Simulation summary

Na₂PbTiO₄ (space group No. 7) (non-spin-polarized) was studied in r²SCAN, where its volume equals 16 Å³/atom.
Within r²SCAN, NiBeB (space group No. 62) (non-spin-polarized) is found to have a volume of 8 Å³/atom.
Eu₃Al₂P₄ (space group No. 15) was studied in r²SCAN, where its volume equals 24 Å³/atom.
TiSbI3Cl4 (space group P63mc) was studied in r2SCAN+D4, where its volume equals 39 Å³/atom.
ScCoH₆ (space group No. 12) was studied in r²SCAN, where its volume equals 7 Å³/atom.
PrCuBi₂ (space group No. 129) was studied in r²SCAN, where its volume equals 26 Å³/atom.
Within GGA-PBE, Li₂NpSi₂ (space group No. 139) is found to have a volume of 18 Å³/atom.
KIn(CN₂)₂ (space group No. 12) was studied in r²SCAN, where its volume equals 15 Å³/atom.
Th₃CO₄ (space group No. 166) was studied in r²SCAN, where its volume equals 16 Å³/atom.
Within GGA-PBE, Rh2VSn (space group Fm-3m) is found to have a volume of 16 Å³/atom. As measured, it has a volume of 14.84 Å³/atom (diffraction).
Within r²SCAN, chalcopyrite ZnGeSb₂ (space group No. 122) is found to have a volume of 28 Å³/atom.
Within r²SCAN, LiCuFeF6 (space group C2) is found to have a volume of 11 Å³/atom.
Zn2CrO4 (space group I-42d) was studied in r2SCAN+U, where its volume equals 12 Å³/atom.
AgMnO₃ (space group No. 148) was studied in r²SCAN, where its volume equals 11 Å³/atom.
Li2CaMgF6 (space group R-3) was studied in r²SCAN, where its volume equals 12 Å³/atom.
NaGdF₄ (space group No. 143) was studied in r2SCAN+rVV10, where its volume equals 12 Å³/atom.